DFT results

## tetragonal NiMoHf2 (P4/mmm, #123)
MACE-MPA-0 (machine-learned potential) results
compression modulus: 136 GPa

## tetragonal Pd4TiW (P4/mmm, #123)
PET-OMAD-S (machine-learned potential) results
cell volume per atom: 14.8 Å3/atom

## monoclinic AlScPAs (Cc, #9)
rev-vdW-DF2 results
m_h* (harmonic average over directions): 1.516 m_0

## monoclinic VAg2PO6 (C2/m, #12), at 2 GPa
DFT-r2SCAN results
ε(0): 15.6

## orthorhombic vanadium disilicide (Cmcm, #63)
DFT-PBEsol results
density of states within about 0.2 eV of the Fermi energy: 0.556 states/eV per atom

## rhombohedral Cu2NiSr (R3m, #160)
HSE12s results
density of states within about 0.2 eV of the Fermi energy: 0.352 states/eV per atom
Fermi-surface average of v_F: 6.925 10⁵ m/s

## rhombohedral potassium niobate, +2% biaxial strain in the (11-20) plane
GW (G0W0 from HSE06) results
calculated energy gap: 4.28 eV

## hexagonal InKO2 (P6_3/mmc, #194), +2% biaxial strain in the (11-20) plane, other dimensions held
r2SCAN+D4 results
calculated smallest direct gap: 2.716 eV

## trigonal Sc2CF2 (P-3m1, #164)
DFT-HSE06 results
calculated energy gap: 1.88 eV

## hawleyite (cadmium sulfide), +0.5% biaxial strain in the (110) plane
Stillinger-Weber (force field) results
cell volume per atom: 25.0 Å3/atom
experimental value: unstrained CdS (F-43m): volume 24.81 Å³/atom (diffraction)

## tetragonal InNi6W (P4/mmm, #123)
DFT-PBEsol results
bulk resistivity at room temperature: 45.5 μΩ·cm

## RuB2 (Pmmn), +1.5% shear strain between [001] and [100]
PBEsol+DMFT results
largest lasting magnetic moment of any d shell in the paramagnetic regime: 0.048 Bohr magnetons
largest instantaneous d-electron local moment: 1.504 Bohr magnetons
quasiparticle mass renormalization: 1.075

## monoclinic TlAgTe2 (C2/m, #12)
DFT-HSE06 results
calculated energy gap: 0.00 eV
experimental value: TlAgTe2 (phase not stated): band gap 0.6 eV

## CdZn2Se3 (Cc)
DFT-HSE06 results
average distance from Se to its 4 nearest neighbors: 2.533 Å

## Ti3Ru4Ir (R-3m)
DFT-HSE06 results
calculated energy gap: 0.00 eV

## GaSe (C2/m)
rVV10 results
calculated energy gap: 0.71 eV
experimental value: GaSe (hexagonal layered, P-6m2): band gap 2.01 eV (300 K, photoluminescence)